Computed values

Compound & Symmetry & Functional & Result & measured \\
\hline
YCaSrKTe$_4$ & #74 & DFT-HSE06 & computed lowest direct bandgap 2.15 eV; computed energy gap including spin-orbit interaction 1.87 eV & - \\
Bi2Ge4O11 & P42/m & DFT-HSE06 & computed lowest direct bandgap 4.71 eV & - \\
AlInCu$_2$S$_4$ & #82 & r²SCANh & computed lowest direct bandgap 1.94 eV; computed energy gap including spin-orbit interaction 1.92 eV; calculated density 4.17 g cm⁻³; formation energy ΔE$_{cp}$ relative to the most competing phases 4 meV per atom & - \\
CdIn2SiP4 & Pmn21 & DFT-HSE06 & computed lowest direct bandgap 2.14 eV; calculated density 4.37 g cm⁻³ & - \\
MgSi2B12 & Imma & DFT-HSE06 & computed lowest direct bandgap 1.47 eV & - \\
Rb2ScInSe4 & R-3m & DFT-HSE06 & computed lowest direct bandgap 2.34 eV; computed energy gap including spin-orbit interaction 2.18 eV & - \\
GaFe$_3$La$_2$Ba$_4$O$_{12}$F$_2$ & #99 & r²SCAN+U & computed lowest direct bandgap 2.63 eV & - \\
Ti3O3N2 & Cmc21 & DFT-HSE06 & computed lowest direct bandgap 2.90 eV; calculated density 4.06 g cm⁻³ & - \\
Nb$_3$ScO$_6$ & #148 & DFT-HSE06 & computed lowest direct bandgap 1.04 eV & - \\
KSbO$_3$ & #221 & DFT-HSE06 & computed lowest direct bandgap 1.67 eV; computed energy gap including spin-orbit interaction 0.67 eV & - \\
alpha-quartz-type GaAsO$_4$ & #152 & DFT-HSE06 & computed lowest direct bandgap 5.49 eV; computed energy gap including spin-orbit interaction 5.40 eV & - \\
Cs$_2$Hg$_2$I$_4$Br$_2$·H$_2$O & #7 & DFT-HSE06 & computed lowest direct bandgap 2.86 eV; computed energy gap including spin-orbit interaction 2.63 eV & - \\
CdSe3I2 & P-3 & DFT-HSE06 & computed lowest direct bandgap 2.37 eV & - \\
BeZn$_3$Te$_4$ & #121 & DFT-HSE06 & computed lowest direct bandgap 2.82 eV & - \\
ordered Mg$_{0.25}$Zn$_{0.75}$Te & #121 & DFT-HSE06 & computed lowest direct bandgap 2.46 eV & Mg0.25Zn0.75Te (alloy, F-43m): band gap 2.4 eV (UV-vis-NIR transmittance) \\
WV$_7$Lu$_3$SiO$_{24}$ & #1 & DFT-HSE06 & computed lowest direct bandgap 2.61 eV; calculated density 5.98 g cm⁻³; formation energy ΔE$_{cp}$ relative to the most competing phases 103 meV per atom & - \\
Sr$_3$As$_2$O & #127 & DFT-HSE06 & computed lowest direct bandgap 1.69 eV; computed energy gap including spin-orbit interaction 1.22 eV & - \\
Cr$_2$Sc$_2$GeO$_{11}$ & #148 & DFT-HSE06 & computed lowest direct bandgap 3.19 eV; computed energy gap including spin-orbit interaction 3.16 eV & - \\
SbO$_3$H & #2 & DFT-HSE06 & computed lowest direct bandgap 3.72 eV & - \\
TiY$_2$NaO$_5$Cl & #129 & DFT-HSE06 & computed lowest direct bandgap 3.69 eV & - \\
Ti$_2$Nb$_3$O$_{19}$P$_3$ & #13 & DFT-HSE06 & computed lowest direct bandgap 4.12 eV & - \\
TaGaCs$_2$Se$_4$S & #4 & r²SCAN+rVV10 & computed lowest direct bandgap 0.52 eV & - \\
Al$_2$AgF$_7$ & #74 & DFT-HSE06 & computed lowest direct bandgap 4.99 eV & - \\
W$_2$La$_3$Li$_3$O$_{12}$ & #230 & DFT-HSE06 & computed lowest direct bandgap 4.70 eV & - \\